{"formula": "andalusite-type Al2GeO5", "xc": "r²SCAN", "CBM effective mass [m0]": 0.42}
{"formula": "In4Ga2P5As", "sg": "Cm", "case": "neutral P vacancy (site 5 of 5), 36-atom cell", "xc": "LDA", "calculated widest gap in the density of states around EF [eV]": 0.223, "calculated electronic gap between occupied and empty levels [eV]": 0.000}
{"formula": "ZnIr3", "sg": "I4/mmm", "case": "cadmium replacing zinc, 1-in-8 replacement", "xc": "optB88-vdW", "remark": "doubtful: it includes the strain energy of another functional's geometry", "energy of substitution [eV]": 1.3}
{"formula": "FePdSb4", "sg": "P21/c", "case": "(010) surface, 12.7 Å film", "xc": "r²SCAN", "remark": "doubtful: the cells may differ in a second way, such as a distortion that only some of them made, so their differences needn't come from the stated change", "surface energy σ [J m⁻²]": 0.6}
{"formula": "In2PAs", "sg": "Pmn21", "case": "(100) surface, 8.5 Å film", "xc": "LDA", "remark": "doubtful: it includes the strain energy of another functional's geometry", "surface energy σ [J m⁻²]": 0.7}
{"formula": "Sc2TiO5", "sg": "Cmc21", "case": "Mn substituting for Sc (site 1 of 2), 1 in 12", "xc": "PBEsol+DMFT", "largest lasting magnetic moment of any d shell in the paramagnetic regime [μB]": 3.878, "largest instantaneous d-shell moment m_inst [μB]": 3.960}
{"formula": "SnCoLa5", "sg": "P4/mmm", "xc": "r²SCAN", "average DOS within approximately ±0.4 eV of the Fermi level [states/eV per atom]": 1.116}
{"formula": "AgLi2NaI4(100)", "sg": "I-42m", "case": "t_film = 9.9 Å", "xc": "HSE", "calculated minimum direct band gap [eV]": 3.498}
{"formula": "NbTaTi3", "sg": "C2/m", "xc": "GGA-PBEsol", "enthalpy of formation [eV atom⁻¹]": 0.0}
{"formula": "CrW2", "sg": "I4/mmm", "xc": "GGA-PBEsol", "V/N [Å3/atom]": 14}
{"formula": "KNa2Sb", "sg": "Fm-3m", "case": "(110) surface, 5.4 Å film", "xc": "HISS", "remark": "doubtful: it includes the strain energy of another functional's geometry", "surface energy σ [J m⁻²]": 0.3}
{"formula": "Al2Ni4TiSc", "sg": "P4/mmm", "case": "cadmium replacing aluminum (14-fold site), 1-in-8 replacement", "xc": "LDA", "average DOS within approximately ±0.4 eV of the Fermi level [states/eV per atom]": 0.688}
{"formula": "Al2GaNiRh2Ti3", "sg": "Amm2", "case": "neutral nickel on the titanium site (site 2 of 2), 27-atom host supercell, chemical potentials taken from the elemental phases", "xc": "GGA-PBEsol", "formation energy E_f [eV]": 1.5}
{"formula": "Cu2SiO3(110)", "sg": "Cmc2_1", "case": "t_film = 4.7 Å", "xc": "r²SCAN", "calculated minimum direct band gap [eV]": 1.403}
{"formula": "ZnCu2SiO4(010)", "sg": "C2/m", "case": "t_film = 7.0 Å", "xc": "SCAN+rVV10", "CBM depth below vacuum [eV]": 3.8}
{"formula": "SnHfCd2Cu4S8", "sg": "Amm2", "xc": "HSE", "calculated band gap Eg [eV]": 1.7}
{"formula": "Ni3Pt4CoSi8", "sg": "Pm", "case": "iron replacing platinum (site 1 of 4), 1-in-8 replacement", "xc": "rev-vdW-DF2", "average DOS within approximately ±0.4 eV of the Fermi level [states/eV per atom]": 0.283}
{"formula": "AlZn(100)", "sg": "P4/nmm", "case": "t_film = 4.2 Å", "xc": "HSE", "calculated band gap Eg [eV]": 0.0}
{"formula": "Ga2SiTe", "sg": "I-42d", "xc": "LDA", "direction-averaged hole mass mh (harmonic mean) [m0]": 0.118}
{"formula": "Al2Fe3B2(110)", "sg": "Cmmm", "case": "t_film = 14.2 Å", "xc": "GGA-PBEsol", "work function φ [eV]": 4.7}
{"formula": "Ba3Au", "sg": "Cmcm", "case": "(110) surface, 8.4 Å film", "xc": "r²SCAN+rVV10", "surface energy σ [J m⁻²]": 0.5}
{"formula": "Mo2WCr3C6", "sg": "P3m1", "case": "manganese replacing chromium (site 2 of 3), 16.7% Mn-doped", "xc": "r²SCAN", "a-axis lattice constant [angstrom]": 2.826, "c lattice constant [angstrom]": 16.19, "mean dopant–neighbour distance over the 6 closest atoms [angstrom]": 2.039, "ΔV_atom/V_atom [%]": -0.291}
{"formula": "Al5CoTaTi3", "sg": "P4mm", "xc": "r²SCAN", "average DOS within approximately ±0.2 eV of the Fermi level [states/eV per atom]": 0.661}
{"formula": "AlIn3N2P2", "sg": "Amm2", "case": "neutral vacancy on the phosphorus sublattice, 32-atom supercell", "xc": "GGA-PBEsol", "remark": "doubtful: the moment doesn't fit the electron count, so bands are partly filled on this k-mesh", "net magnetic moment of the simulation cell (spin only) [μB]": 0.546, "largest on-site spin moment [μB]": 0.038}
{"formula": "Al3Ni2Y", "sg": "P6/mmm", "case": "gallium replacing aluminum (site 1 of 2), 1-in-18 replacement", "xc": "r²SCAN+rVV10", "average DOS within approximately ±0.4 eV of the Fermi level [states/eV per atom]": 0.429}
{"formula": "ZrSrAs2O8", "sg": "C2/m", "xc": "SevenNet-l3i5+D3(BJ) (machine-learned potential)", "enthalpy of formation [eV atom⁻¹]": -2.2}
{"formula": "BaAu2Ga2", "sg": "I4/mmm", "case": "(100) surface, 6.8 Å film", "xc": "WC", "work function φ [eV]": 3.0}
{"formula": "Sc8Ag4ZnCd3", "sg": "Fmm2", "xc": "PET-OMat-S (machine-learned potential)", "enthalpy of formation [eV atom⁻¹]": -0.3}
{"formula": "Al3Ga2Ba3", "sg": "P6_3/mmc", "case": "lithium replacing gallium, 1-in-8 replacement", "xc": "r²SCAN+SOC", "average DOS within approximately ±0.4 eV of the Fermi level [states/eV per atom]": 0.435}
{"formula": "VMoS2TeSe", "sg": "Pm", "xc": "MACE-MPA-0 (machine-learned potential)", "remark": "doubtful: it includes the strain energy of another functional's geometry", "enthalpy of formation [eV atom⁻¹]": -0.6}
{"formula": "Sc2SrS4", "sg": "Cmcm", "xc": "MACE-MPA-0 (machine-learned potential)", "V/N [Å3/atom]": 22, "observed": "Sc2SrS4 (Pnma): volume 21.44 Å³/atom (diffraction)"}
{"formula": "AlSr2O4", "sg": "I4/mmm", "xc": "MACE-MPA-0 (machine-learned potential)", "elastic modulus C44 [GPa]": 50.97, "polycrystalline Poisson's ratio ν (Hill average)": 0.280, "polycrystalline longitudinal elastic wave velocity vl [km/s]": 6.010, "speed of sound (shear waves, polycrystal) [km/s]": 3.322, "Debye temperature from elastic wave velocities [K]": 464.2}